Calculated properties

The (101) surface plane of niobium nickel arsenide (NbNiAs) [Pnma] (non-spin-polarized) was studied in r2SCAN meta-GGA, where its electron work function equals 4.70 eV. Within r2SCAN meta-GGA, Na16Pt7TiH16F64 [C2/m] is found to have a mean atomic volume of 11.4 Å3/atom. Within r2SCAN meta-GGA, TiAg₂ intermetallic [P4/nmm] is found to have a K0 of 109 GPa. Ba₃Al₂Sn₂ intermetallic [Immm] was studied in r2SCAN meta-GGA, where its mean energy for a set of vacant lattice sites equals 1.61 eV. Within r2SCAN+rVV10, Zn5Se4S [I-4] is found to have a volumetric mass density of 5.15 g/cm3, a signed distance to the hull of all other phases (positive above) of 3 meV/atom and a cohesive energy of 3.08 eV/atom. Sr2Zn3Ge [Pmm2] was studied in r2SCAN+rVV10, where its mean atomic volume equals 24.6 Å3/atom. Within HSE06 hybrid DFT, Fe₂Ge₃O₈ [P4₃32] is found to have a mean atomic volume of 11.0 Å3/atom. A Nᵢ center in rhodium arsenide (Rh₂As) [Pnma] was studied in r2SCAN meta-GGA, where its binding energy of a single interstitial N atom equals -2.24 eV, its volume change on inserting one N atom equals 16.0 Å³ and its Δμ_tot of the cell upon incorporation of a single N atom equals 0.00 μ_B. scandium magnesium oxide (Sc₆Mg₂O) [Fm-3m] was studied in r2SCAN+rVV10, where its volumetric mass density equals 2.97 g/cm3, its signed distance to the hull of all other phases (positive above) equals 54 meV/atom, its cohesive energy equals 4.23 eV/atom and its N(EF) equals 0.81 per eV per atom. The (100) surface plane of NaCl-type yttrium monoselenide was studied in r2SCAN meta-GGA, where its energy of hydrogen adsorption with the regularized-restored SCAN (r²SCAN) functional equals -0.17 eV. Within G0W0 with the Wannier-Mott model (from r2SCAN), chalcopyrite magnesium germanium diarsenide (remark: with the binding by the Wannier-Mott model) is found to have a computed G0W0+BSE optical gap of 1.76 eV and a G0W0-BSE energy of the first direct exciton of 1.76 eV. ordered Cd₀.₂₅Zn₀.₇₅Se [I-42m] was studied in r2SCAN+rVV10, where its computed Eg^dir equals 1.59 eV. As measured, Cd0.25Zn0.75Se (alloy, F-43m) has a band gap of 2.46 eV (film, 15 K, photoluminescence). scandium orthovanadate [Cmcm] was studied in r2SCAN+U, where its volumetric mass density equals 3.40 g/cm3 and its signed distance to the hull of all other phases (positive above) equals 12 meV/atom. As measured, ScVO4 (I41/amd) has a density of 3600 kg/m³. The (110) surface plane of CsBiSiS₄ [P2₁/c] was studied in r2SCAN+rVV10 (remark: perhaps lowered by a distortion), where its specific surface energy equals 0.26 J/m². orthorhombic SmVO₃ was studied in r2SCAN+U, where its volumetric mass density equals 7.12 g/cm3 and its signed distance to the hull of all other phases (positive above) equals -90 meV/atom. In the lab, SmVO3 (Pnma) shows a density of 7.03 g/cm³ (perovskite, from unit-cell volume). Within r2SCAN, against HSE06's band edges, a Mn_Si center in ordered Ge₀.₇₅Si₀.₂₅ [P-4m2] is found to have an acceptor level above the VBM of 0.34 eV and an energy separation between the deepest defect level and the nearest band edge of 0.34 eV.